Simulation summary

We ran rSCAN on PdCd4Au2 (P-4m2) (remark: doubtful: it includes the strain energy of another functional's geometry) and found that its enthalpy of formation is -0.18 eV/atom.
We ran DFT-PBEsol on K2Au4AsP (Pc) (2 + 2 superlattice) and found that its calculated band gap Eg is 0.23 eV.
We ran DFT (r2SCAN) on WZr2SiGe (P2/m) (4/4 superlattice) and found that its density of states N(E) averaged over approximately EF ± 0.4 eV is 0.329 states/eV per atom.
When Al2PBi (R-3m) is calculated with SevenNet-l3i5 (machine-learned potential), the G_Hill is 24.69 GPa, the Young's modulus E in the Hill approximation is 65.94 GPa, the elastic stiffness c11 is 100.6 GPa, the elastic stiffness c12 is 46.47 GPa, the elastic stiffness c13 is 50.32 GPa and the elastic stiffness c33 is 106.8 GPa.
When Cu6PtPdMg4 (R-3m) (2/2 superlattice) is calculated with DFT (r2SCAN), the volume is 14.7 Å3/atom.
When quicklime is calculated with rigid-ion Morse (force field), the bulk elastic modulus is 120 GPa. When it is measured, the bulk modulus is 113 GPa (lime, 298 K).
When Cd2Ag2ScLaP4 (P3m1) (1/1 superlattice) is calculated with DFT-PBEsol, the volume is 20.1 Å3/atom.
When Zn2CdSeTe2 (C222) is calculated with DFT (r2SCAN), the volume is 25.8 Å3/atom.
When Nb3Hf3Si2 (R32) (1/1 superlattice) is calculated with DFT (r2SCAN), the volume is 17.8 Å3/atom.
We ran hybrid DFT (HSE06) on ordered Ti3Te0.5S0.5 (C2/m) (2/2 superlattice) and found that its enthalpy of formation is -0.63 eV/atom.
When AgCuCs3I (Pmma) (2/2 superlattice) is calculated with hybrid DFT (HSE06) (remark: doubtful: the gap is so narrow that the bands may be crossed or inverted), the calculated band gap Eg is 0.10 eV.
We ran SCAN on Hf2Sn (I4/mmm) (remark: doubtful: it includes the strain energy of another functional's geometry) and found that its enthalpy of formation is -0.37 eV/atom.
When Al2YLaO6 (P4/mmm) (1/1 superlattice) is calculated with TASK (remark: doubtful), the hole effective mass mh* harmonically averaged over directions is 0.872 m_0.
We ran hybrid DFT (HSE06) on SnCu2Zr2SiP2 (P-4m2) and found that its volume is 16.3 Å3/atom.
We ran DFT-PBEsol on InAlTi2N (P2/c) (2/2 superlattice) and found that its volume is 15.1 Å3/atom.
We ran GW (G0W0@HSE06) on B1 yttrium nitride and found that its calculated band gap Eg is 1.17 eV. When YN (Fm-3m) is measured, the band gap is 1.5 eV.
We ran DFT (LDA) on Sc3AsS2 (Immm) (remark: doubtful: it includes the strain energy of another functional's geometry) and found that its enthalpy of formation is -2.00 eV/atom.
We ran r²SCANh on Bi2Zn2CaBaH2 (Pm) (1/1 superlattice) and found that its calculated band gap Eg is 1.20 eV.
When Ni2Sn3 (P-3m1) is calculated with DFT-PBEsol, the volume is 18.6 Å3/atom.
When Ag2Tl2SeS (P4mm) (1/1 superlattice) is calculated with rev-vdW-DF2 (remark: doubtful: the gap is so narrow that the bands may be inverted), the hole effective mass mh* harmonically averaged over directions is 0.652 m_0.
When barium digermanide (P-3m1) is calculated with DFT (r2SCAN), the ρ_calc is 5.611 g cm⁻³, the average distance from each atom to its closest neighbor is 2.848 Å, the cell parameter a is 4.242 Å, the unit-cell edge length c is 5.367 Å and the average bond length from Ge to its 3 closest atoms is 2.620 Å. As measured, BaGe2 (orthorhombic BaSi2 type, Pnma) has a density of 5.14 g/cm³.
We ran BLYP on MnMoCo2Ni4 (P4/mmm) (1 + 1 superlattice) and found that its magnetic moment is 0.63 μ_B/atom.
We ran TASK on In2Ga2PAs3 (Pmm2) and found that its hole effective mass mh* harmonically averaged over directions is 0.144 m_0.
We ran PET-OMat-S (machine-learned potential) on PbSi5 (P2_1/m) and found that its enthalpy of formation is 0.21 eV/atom.
We ran DFT-PBEsol on NbGaBa2O6 (Fm-3m) and found that its volume is 12.9 Å3/atom.
When BaRbP (F-43m) is calculated with RPA@r²SCAN, the enthalpy of formation is -0.76 eV/atom.
When CuAu-ordered AlGaN2 (P-4m2) (1 + 1 superlattice) is calculated with GW (G0W0@PBE), the calculated band gap Eg is 4.31 eV.
We ran DFT (r2SCAN) on SrMg2Cu (Cmcm) and found that its density of states N(E) averaged over approximately EF ± 0.4 eV is 0.518 states/eV per atom.
When Ru2SiGe (R-3m) (4 + 4 superlattice) is calculated with rSCAN, the density of states N(E) averaged over approximately EF ± 0.4 eV is 0.194 states/eV per atom.
We ran DFT (r2SCAN) on AlZr2 (Cmcm) and found that its calculated band gap Eg is 0.00 eV. In experiments on AlZr2 (phase not stated), the band gap is 0 eV (metallic, no gap).
We ran DFT (r2SCAN) on TiCo (Pm-3m) and found that its enthalpy of formation is -0.43 eV/atom. In the lab, TiCo (Pm-3m) shows a formation enthalpy of -82.6 kJ/mol (298 K, direct synthesis calorimetry).
We ran HSE06+BSE on ordered Hf0.5Zr0.5O2 (Pm) (1/1 superlattice) and found that its binding energy E_bind of the lowest momentum-direct exciton is 0.578 eV and its n_BSE(589 nm) is 2.331.